* beta-palladium hydride: optB86b-vdW elastic stiffness constant C33 215 GPa, elastic stiffness constant C44 60.9 GPa, elastic stiffness constant C66 60.9 GPa
* table salt: BEEF-vdW elastic stiffness constant C33 49.4 GPa, elastic stiffness constant C44 13.2 GPa, elastic stiffness constant C66 13.2 GPa; vs experiment: C44 = 12.6 GPa (rock-salt, single crystal, 293 K), C66 = 12.8 GPa (single crystal)
* half-Heusler GdPdBi: PBE0 elastic stiffness constant C33 139 GPa, elastic stiffness constant C44 44.2 GPa, elastic stiffness constant C66 44.2 GPa
* Ca4LaO(BO3)3 (space group Cm): DFT-LDA elastic stiffness constant C33 170 GPa, elastic stiffness constant C44 32.1 GPa, elastic stiffness constant C66 49.1 GPa
* monoclinic potassium lead chloride (space group P2_1/c): SCAN (remark: it relaxed far from the starting structure) elastic stiffness constant C33 46.6 GPa, elastic stiffness constant C44 13.6 GPa, elastic stiffness constant C66 14.1 GPa
* rock salt vanadium mononitride (space group Fm-3m): BLYP elastic stiffness constant C33 470 GPa, elastic stiffness constant C44 122 GPa, elastic stiffness constant C66 122 GPa; vs experiment: VN (cubic, Fm-3m): C44 = 132 GPa (epitaxial single-crystal film on MgO(001), 2.6 um thick, SAW velocity directional variation)
* CuAu-type NbIr: DFT-LDA elastic stiffness constant C33 495 GPa, elastic stiffness constant C44 153 GPa, elastic stiffness constant C66 54.9 GPa
* tetragonal yttrium lithium fluoride: r²SCAN0 elastic stiffness constant C33 179 GPa, elastic stiffness constant C44 43.4 GPa, elastic stiffness constant C66 25.6 GPa; vs experiment: C33 = 156 GPa (ultrasonic), C44 = 40.9 GPa (single crystal), C66 = 17.7 GPa (ultrasonic)
* WB4 (space group P63/mmc): revPBE elastic stiffness constant C33 950 GPa, elastic stiffness constant C44 151 GPa, elastic stiffness constant C66 214 GPa
* aluminum: vdW-DF-cx elastic stiffness constant C33 118 GPa, elastic stiffness constant C44 34.4 GPa, elastic stiffness constant C66 34.4 GPa; vs experiment: C44 = 28.5 GPa (cubic, single crystal, 298 K)
* γ-Ge3N4 (space group Fd-3m): HSEsol elastic stiffness constant C33 439 GPa, elastic stiffness constant C44 254 GPa, elastic stiffness constant C66 254 GPa
* magnesia: DFT-LDA elastic stiffness constant C33 326 GPa, elastic stiffness constant C44 153 GPa, elastic stiffness constant C66 153 GPa; vs experiment: C44 = 155 GPa (cubic, single crystal, 298 K)
* NaCl-type ytterbium monotelluride: HSE06 hybrid DFT elastic stiffness constant C33 92.6 GPa, elastic stiffness constant C44 19.8 GPa, elastic stiffness constant C66 19.8 GPa
* NaCl-type cesium fluoride: HSE06+D3 elastic stiffness constant C33 54.2 GPa, elastic stiffness constant C44 7.1 GPa, elastic stiffness constant C66 7.1 GPa; vs experiment: C44 = 7.03 GPa (NaCl structure)
* Na2Mg(CO3)2 (space group R-3): revPBE elastic stiffness constant C33 68.7 GPa, elastic stiffness constant C44 13.2 GPa, elastic stiffness constant C66 53.2 GPa
* niningerite (magnesium sulphide): BEEF-vdW elastic stiffness constant C33 137 GPa, elastic stiffness constant C44 57.1 GPa, elastic stiffness constant C66 57.1 GPa
* Ba (space group Im-3m): r²SCAN+rVV10 elastic stiffness constant C33 13.3 GPa, elastic stiffness constant C44 9.3 GPa, elastic stiffness constant C66 9.3 GPa; vs experiment: C44 = 9.5 GPa (single crystal)
* calcium metagermanate perovskite (space group Pnma): r²SCAN+rVV10 elastic stiffness constant C33 354 GPa, elastic stiffness constant C44 136 GPa, elastic stiffness constant C66 151 GPa
* CsCl-type TmZn: vdW-DF2 elastic stiffness constant C33 82.2 GPa, elastic stiffness constant C44 35.2 GPa, elastic stiffness constant C66 35.2 GPa; vs experiment: C44 = 52.2 GPa (300 K)
* pyrope garnet Mg3Al2Si3O12: DFT-LDA elastic stiffness constant C33 304 GPa, elastic stiffness constant C44 91.1 GPa, elastic stiffness constant C66 91.1 GPa; vs experiment: C44 = 92 GPa (pyrope, single crystal, 298 K, adiabatic)
* B20 iron monosilicide: revPBE elastic stiffness constant C33 372 GPa, elastic stiffness constant C44 151 GPa, elastic stiffness constant C66 151 GPa; vs experiment: C44 = 125.2 GPa (single crystal, 300 K)
* powellite (calcium molybdate): revTPSS elastic stiffness constant C33 123 GPa, elastic stiffness constant C44 33.0 GPa, elastic stiffness constant C66 40.8 GPa; vs experiment: C33 = 125.86 GPa (single crystal), C44 = 36.9 GPa (single crystal, 293 K), C66 = 45.8 GPa (powellite, single crystal, 298 K)
* C15 NbCr2 (space group Fd-3m): MS2 elastic stiffness constant C33 275 GPa, elastic stiffness constant C44 63.3 GPa, elastic stiffness constant C66 63.3 GPa
* AlB2-type TiB2 (space group P6/mmm): SCAN elastic stiffness constant C33 469 GPa, elastic stiffness constant C44 268 GPa, elastic stiffness constant C66 309 GPa; vs experiment: C33 = 440 GPa (single crystal), C44 = 262.6 GPa (single crystal, 300 K), C66 = 302.7 GPa (resonant ultrasound spectroscopy)
* wurtzite AlN (space group P63mc): vdW-DF-cx elastic stiffness constant C33 355 GPa, elastic stiffness constant C44 111 GPa, elastic stiffness constant C66 122 GPa; vs experiment: C33 = 389 GPa, C44 = 118 GPa (hexagonal, single crystal, 298 K), C66 = 130 GPa
* rhombohedral Na3Li(SO4)2·6H2O (space group R3c): optB86b-vdW elastic stiffness constant C33 57.7 GPa, elastic stiffness constant C44 14.8 GPa, elastic stiffness constant C66 17.4 GPa
* L12 Cu3Au: BLYP elastic stiffness constant C33 138 GPa, elastic stiffness constant C44 39.4 GPa, elastic stiffness constant C66 39.4 GPa; vs experiment: C44 = 66.3 GPa (single crystal)
* Y-124 (Y124): r2SCAN meta-GGA elastic stiffness constant C33 196 GPa, elastic stiffness constant C44 18.0 GPa, elastic stiffness constant C66 59.2 GPa
* cubic ammonium chloride (space group P-43m): DFT-LDA elastic stiffness constant C33 55.8 GPa, elastic stiffness constant C44 19.7 GPa, elastic stiffness constant C66 19.7 GPa
* rock salt calcium telluride (space group Fm-3m): revPBE+D3 elastic stiffness constant C33 105 GPa, elastic stiffness constant C44 18.6 GPa, elastic stiffness constant C66 18.6 GPa
* monoclinic NaLiHSiB3O8 (space group P2_1/c): PBE0 elastic stiffness constant C33 128 GPa, elastic stiffness constant C44 32.2 GPa, elastic stiffness constant C66 29.0 GPa
* α-magnesium bismuthide: RPBE elastic stiffness constant C33 62.1 GPa, elastic stiffness constant C44 11.1 GPa, elastic stiffness constant C66 13.5 GPa